Simulation summary

Q: What does r²SCAN+rVV10 give for LaAlGe (I41md)?
A: The volume is 23.3 Å³/atom.
As measured, it has a volume of 23.23 Å³/atom (diffraction).

Q: What does r2SCAN meta-GGA give for CsKAu (Cmcm)?
A: The least plasma energy over polarisations is 1.61 eV, the share of sunlight that a flat surface absorbs is 68 %, the transmittance of daylight through a film 200 nm thick is 1 % and the ratio of the second-greatest to the greatest of the three principal plasma energies is 0.82.

Task: estimate the r2SCAN meta-GGA result for Na4BaSbP (R3m).
Answer: calculated least direct gap 1.30 eV

Task: estimate the r2SCAN meta-GGA result for MgIrSb (F-43m).
Answer: net magnetic moment 0.00 μB/atom

Q: What does r²SCAN+rVV10 give for Li4BaCd (P4/nmm)?
A: The net magnetic moment is 0.00 μB/atom.

Q: What does r2SCAN meta-GGA give for BiIrTe (Pca21)?
A: The mean electron effective mass is 1.01 m_e.

Q: What does r²SCAN+U give for Li3UO4 (I4/mmm)?
A: The volume is 10.5 Å³/atom.

Task: estimate the r²SCAN, of the electrons alone, at long wavelengths result for Rb2SrHfO4 (Pc).
Answer: refractive index 1.647 and birefringence 0.011

Task: estimate the r2SCAN meta-GGA result for LiC (R-3m).
Answer: formation energy 0.12 eV/atom
As measured, Li2C2 (orthorhombic, Immm) has a formation enthalpy of -14.2 kcal/mol.

Task: estimate the DD-r²SCANH with spin-orbit coupling result for RhTaO4 (I4_1md).
Answer: calculated band gap 2.61 eV

Q: What does r2SCAN meta-GGA give for KPtAs (P2_13)?
A: The calculated band gap is 0.00 eV.

Q: What does r2SCAN meta-GGA give for Ca3AgSi5 (P-62m)?
A: The calculated band gap is 0.00 eV.

Task: estimate the r2SCAN meta-GGA result for CsTlC4O4 (Cm).
Answer: electronic permittivity by r2SCAN 3.18

Task: estimate the r²SCAN, of the electrons alone result for HgB2S4 (P-1).
Answer: birefringence 0.604 and refractive index 2.158

Task: estimate the r²SCAN+rVV10 result for Ge(NH2)2 (Pbcn).
Answer: density 2.63 g/cm³, energy above competing phases 69 meV/atom and cohesive energy 3.53 eV/atom

Task: estimate the HSE06 hybrid DFT result for Lu3Al5C6 (P31m).
Answer: calculated least direct gap 1.98 eV

Q: What does r2SCAN meta-GGA give for LaCuTeSe (P2_1/m)?
A: The density is 6.22 g/cm³ and the cohesive energy is 4.50 eV/atom.

Task: estimate the r2SCAN meta-GGA result for LiRh2P2 (P-4m2).
Answer: net magnetic moment 0.00 μB/atom

Q: What does r²SCAN+D4 give for BiBrCl2 (Cmcm)?
A: The volume is 31.4 Å³/atom.

Q: What does r2SCAN meta-GGA give for KLiSiS3 (P21/c)?
A: The density is 1.89 g/cm³, the energy above competing phases is 60 meV/atom and the cohesive energy is 3.87 eV/atom.

Task: estimate the r2SCAN meta-GGA result for α-sodium iridate (remark: the magnetic order is undecided).
Answer: largest atomic moment 0.45 μB, magnetisation 0.00 T, size of the spin polarisation at Fermi level 0.0 % and lead of parallel spins over the best other order -1 meV per magnetic atom
As measured, Na2IrO3 (C2/m) has an ordered moment of 0.22 μB (for Ir, zigzag order, neutron diffraction).

Task: estimate the r2SCAN meta-GGA result for NaTl(BH4)2 (R-3m).
Answer: volume 11.1 Å³/atom

Q: What does r2SCAN meta-GGA give for KBa2Ta3O10 (Amm2)?
A: The electrons' least distance to the next band, among the states near their edge is 0.54 eV and the holes' least distance to the next band, among the states near their edge is 0.18 eV.

Task: estimate the HSE06 hybrid DFT result for zinc diselenite (ZnSe2O5) (Pbcn).
Answer: calculated least direct gap 4.41 eV

Q: What does r2SCAN meta-GGA give for FrLaO2 (P6_3/mmc)?
A: The static dielectric constant is 22.4.

Task: estimate the r2SCAN meta-GGA result for barium tellurite (BaTeO3) (Ama2).
Answer: density 5.51 g/cm³, energy above competing phases 7 meV/atom and cohesive energy 4.66 eV/atom

Q: What does GGA-PBEsol give for half-Heusler MgCuSb (F-43m)?
A: The logarithmic mean energy of the phonons that couple is 13.5 meV and the product of λ and the phonons' mean square energy is 39 meV².

Q: What does r2SCAN meta-GGA give for MoTeSe (Pnnm)?
A: The mean electron effective mass is 0.44 m_e.

Task: estimate the r²SCAN+rVV10 result for K2Zn(SeO3)2 (R-3m) (remark: without LO-TO splitting).
Answer: highest zone-center phonon frequency 826 cm-1

Q: What does DD-r²SCANH with spin-orbit coupling give for defect chalcopyrite HgGa2S4 (I-4)?
A: The calculated band gap is 3.05 eV.
In experiments on it, the band gap is 3.0 eV (extrapolated to 0 K, by photoluminescence excitation, on a single crystal).

Task: estimate the PBEsol, for the best-conducting or the mean polarisation result for PtCuIn3Sn (Pmm2) (wavelength: 800, thickness: 10).
Answer: energy of the lowest plasmon for the best-conducting or the mean polarisation 12.64 eV

Q: What does r2SCAN meta-GGA give for YPd2Si2 (I4/mmm)?
A: The volume is 17.0 Å³/atom.